First-principles data

formula  space group  theory  remark  result  experimental value
yttrium nickel antimonide Y12Ni6Sb  Im-3  DFT-r2SCAN  the magnetic order is undecided  site magnetic moment (max.) 0.05 Bohr magnetons; saturation magnetization 0.03 T; magnitude of the spin polarization at the Fermi level 18 %  -
Mn6AuP7O24  P21/m  r2SCAN+U  -  site magnetic moment (max.) 4.26 Bohr magnetons; saturation magnetization 0.00 T; energy of the lowest non-ferromagnetic order relative to the ferromagnetic state -3 meV per magnetic atom  -
Sc-Ni compound ScNi5  F-43m  DFT-r2SCAN  -  site magnetic moment (max.) 0.87 Bohr magnetons; saturation magnetization 0.36 T; magnitude of the spin polarization at the Fermi level 79 %; energy of the lowest non-ferromagnetic order relative to the ferromagnetic state 17 meV per magnetic atom  -
lanthanum copper oxide LaCu2O4  C2/c  DFT-HSE06  the magnetic order is undecided  site magnetic moment (max.) 0.71 Bohr magnetons; saturation magnetization 0.00 T; energy of the lowest non-ferromagnetic order relative to the ferromagnetic state -1 meV per magnetic atom  -
lead vanadium oxide Pb2V3O9  Cc  r2SCAN+U  -  site magnetic moment (max.) 0.71 Bohr magnetons; saturation magnetization 0.00 T; energy of the lowest non-ferromagnetic order relative to the ferromagnetic state -1 meV per magnetic atom  -
Lu-Co-In compound LuCo4In  F-43m  DFT-r2SCAN  -  site magnetic moment (max.) 1.83 Bohr magnetons; saturation magnetization 0.87 T; magnitude of the spin polarization at the Fermi level 57 %; energy of the lowest non-ferromagnetic order relative to the ferromagnetic state 43 meV per magnetic atom  saturation moment per atom 0.5717 μB (single crystal, 5 K, SQUID magnetometry)
Zr-V-Co compound ZrVCo  Amm2  DFT-r2SCAN  -  site magnetic moment (max.) 0.82 Bohr magnetons; saturation magnetization 0.00 T; magnitude of the spin polarization at the Fermi level 0.00 %  -
PtCu2Y2Sr2BaO10  Cm  r2SCAN+rVV10  -  site magnetic moment (max.) 0.62 Bohr magnetons; saturation magnetization 0.00 T; energy of the lowest non-ferromagnetic order relative to the ferromagnetic state -4 meV per magnetic atom  -
BaNi  R-3m  r2SCAN+rVV10  the magnetic order is undecided  site magnetic moment (max.) 0.34 Bohr magnetons; saturation magnetization 0.00 T; magnitude of the spin polarization at the Fermi level 0.00 %; energy of the lowest non-ferromagnetic order relative to the ferromagnetic state -1 meV per magnetic atom  -
lead zirconium rhenium oxide Pb15Zr16ReO48  Cm  DFT-r2SCAN  the magnetic order is undecided  site magnetic moment (max.) 0.46 Bohr magnetons; saturation magnetization 0.01 T; energy of the lowest non-ferromagnetic order relative to the ferromagnetic state 0.0 meV per magnetic atom  -
manganese germanide Mn5Ge  Cmmm  DFT-r2SCAN  the magnetic order is undecided  site magnetic moment (max.) 3.88 Bohr magnetons; saturation magnetization 0.00 T; magnitude of the spin polarization at the Fermi level 0.00 %  -
manganese aluminum silicide Mn5Al2Si  I4/mmm  DFT-r2SCAN  -  site magnetic moment (max.) 3.54 Bohr magnetons; saturation magnetization 0.00 T; magnitude of the spin polarization at the Fermi level 0.00 %; energy of the lowest non-ferromagnetic order relative to the ferromagnetic state -90 meV per magnetic atom  -
barium titanium oxide Ba3Ti3O8  Cmcm  DFT-r2SCAN  -  site magnetic moment (max.) 0.46 Bohr magnetons; saturation magnetization 0.11 T; magnitude of the spin polarization at the Fermi level 81 %  -
Bi7Ru16VO48  P-31m  DFT-r2SCAN  -  site magnetic moment (max.) 1.30 Bohr magnetons; saturation magnetization 0.00 T; magnitude of the spin polarization at the Fermi level 0.00 %  -
FeWO4 (iron(II) tungstate)  P-1  r2SCAN+U  -  site magnetic moment (max.) 3.42 Bohr magnetons; saturation magnetization 0.00 T; energy of the lowest non-ferromagnetic order relative to the ferromagnetic state -6 meV per magnetic atom  FeWO4 (P2/c): ordered moment 4.75 μB (for Fe, at 30 K, by neutron diffraction, on a powder)
lead nickel fluoride PbNi2F9  P321  DFT-r2SCAN  -  site magnetic moment (max.) 1.92 Bohr magnetons; saturation magnetization 0.00 T; energy of the lowest non-ferromagnetic order relative to the ferromagnetic state -28 meV per magnetic atom  -
Gd-Ni-In compound GdNiIn  P-62m  DFT-r2SCAN  -  site magnetic moment (max.) 7.15 Bohr magnetons; saturation magnetization 1.42 T; magnitude of the spin polarization at the Fermi level 4 %; energy of the lowest non-ferromagnetic order relative to the ferromagnetic state 16 meV per magnetic atom  -
orthorhombic perovskite lanthanum vanadite  -  r2SCAN+U+rVV10  -  site magnetic moment (max.) 1.49 Bohr magnetons; saturation magnetization 0.00 T; energy of the lowest non-ferromagnetic order relative to the ferromagnetic state -25 meV per magnetic atom  ordered moment 1.3 μB (for V, roughly, by neutron scattering)
MnP4O11  P-1  r2SCAN+U  the magnetic order is undecided  site magnetic moment (max.) 4.27 Bohr magnetons; saturation magnetization 0.00 T; energy of the lowest non-ferromagnetic order relative to the ferromagnetic state 0.0 meV per magnetic atom  -
iron silicide Fe8Si  I4/mmm  DFT-r2SCAN  -  site magnetic moment (max.) 2.74 Bohr magnetons; saturation magnetization 2.28 T; magnitude of the spin polarization at the Fermi level 38 %; energy of the lowest non-ferromagnetic order relative to the ferromagnetic state 216 meV per magnetic atom  -
bct triiron boride  -  DFT-r2SCAN  -  site magnetic moment (max.) 2.65 Bohr magnetons; saturation magnetization 2.16 T; magnitude of the spin polarization at the Fermi level 33 %; energy of the lowest non-ferromagnetic order relative to the ferromagnetic state 126 meV per magnetic atom  saturation magnetisation 1.61 T (tetragonal, 298 K)
WHg3Cu8Si4Te8Se8  C2  r2SCAN+rVV10  the magnetic order is undecided  site magnetic moment (max.) 0.91 Bohr magnetons; saturation magnetization 0.03 T; magnitude of the spin polarization at the Fermi level 73 %; energy of the lowest non-ferromagnetic order relative to the ferromagnetic state 0.0 meV per magnetic atom  -
Y-W-Ag compound Y31WAg32  Im-3m  DFT-r2SCAN  the magnetic order is undecided  site magnetic moment (max.) 2.03 Bohr magnetons; saturation magnetization 0.02 T; magnitude of the spin polarization at the Fermi level 1 %; energy of the lowest non-ferromagnetic order relative to the ferromagnetic state 2 meV per magnetic atom  -
La-Fe-Co compound La2Fe2Co15  R-3m  DFT-r2SCAN  -  site magnetic moment (max.) 2.94 Bohr magnetons; saturation magnetization 1.41 T; magnitude of the spin polarization at the Fermi level 58 %; energy of the lowest non-ferromagnetic order relative to the ferromagnetic state 118 meV per magnetic atom  -